At the r2SCAN+rVV10 level, C20H4B2F10(001) surface (P-1) shows an ionization energy of 6.37 eV. According to r2SCAN, Nb4O5 (P42/nmc) has a cell volume per atom of 11.9 Å³/atom. In the lab, it shows a volume of 11.83 Å³/atom (diffraction). According to r2SCAN, AlCo4 (I4/m) has a shear modulus of 71 GPa and a modulus of elasticity in tension of 188 GPa. According to r2SCAN, BiMg3Sb (P3m1) has a heat of formation of -0.40 eV/atom. At the r2SCAN+rVV10 level, K6MgTe4 (P63mc) shows a shear modulus of 8 GPa and a modulus of elasticity in tension of 20 GPa. According to G₀W₀@r2SCAN, before the exciton, GaPSe2S2 (P222) has a theoretical G0W0 band gap without excitonic effects of 2.98 eV. According to r2SCAN, Fe4ZrSc (F-43m) has a shear modulus of 81 GPa and a modulus of elasticity in tension of 202 GPa. According to r2SCAN, Sc4Te5Se (C2/m) has a cell volume per atom of 29.1 Å³/atom. At the r2SCAN level, CuNiTi (I4mm) shows a bulk modulus B0 of 175 GPa. According to r2SCAN, MnHfGe (P-62m) has a largest local moment of 3.35 μB, a saturation magnetization of 0.66 T, a spin polarization ratio at the Fermi energy (absolute value) of 2 % and an energy advantage of parallel spin alignment over the best alternative arrangement of 84 meV per magnetic atom. According to r2SCAN, GaHf2Si(10-1) surface (P21/m) has a surface energy σ of 1.80 J m-2. According to r2SCAN, CoRu3 (P-6m2) has a theoretical electronic band gap of 0.00 eV.